Simulation summary

At the HSE06 level, Li2GaRhTi2O8 [No. 96] shows a calculated smallest direct gap of 3.79 eV.
At the r2SCAN+rVV10 level, GaGeAsO6 [P312] shows a calculated smallest direct gap of 2.65 eV.
At the HSE06 level, HoGaO3 [Pnma] (remark: 4f levels left out) shows a calculated smallest direct gap of 5.81 eV.
According to HSE06, EuICl [No. 59] has a calculated smallest direct gap of 3.41 eV.
According to r²SCAN, Cu2CdSiSe4 [No. 121] has a calculated smallest direct gap of 0.75 eV.
According to HSE06, KNaMg2H6 [No. 155] has a calculated smallest direct gap of 4.28 eV.
At the HSE06 level, ZnAl2Se4 [No. 227] shows a calculated smallest direct gap of 2.58 eV and a calculated E_g (with SOC) of 2.39 eV. Experiment gives ZnAl2Se4 (I-4) a band gap of 3.52 eV (at 13 K, by optical spectroscopy, on a single crystal). Experiment gives ZnAl2Se4 (phase not stated) a band gap of 3.68 eV (single crystal, 10 K, direct, A exciton series limit, E||c, excitonic reflection spectra).
According to HSE06, Na2MgSiTe4 [No. 82] has a calculated smallest direct gap of 2.49 eV and a calculated E_g (with SOC) of 2.12 eV.
According to HSE06, Ba3BN3 [No. 123] has a calculated smallest direct gap of 1.42 eV.
According to HSE06, KNa3SiO4 [P-1] has a calculated smallest direct gap of 5.17 eV.
According to HSE06, K3BiO3 [No. 198] has a calculated smallest direct gap of 4.48 eV.
At the HSE06 level, Nd2GaAlO6 [P21/c] (remark: 4f levels left out) shows a calculated smallest direct gap of 6.29 eV.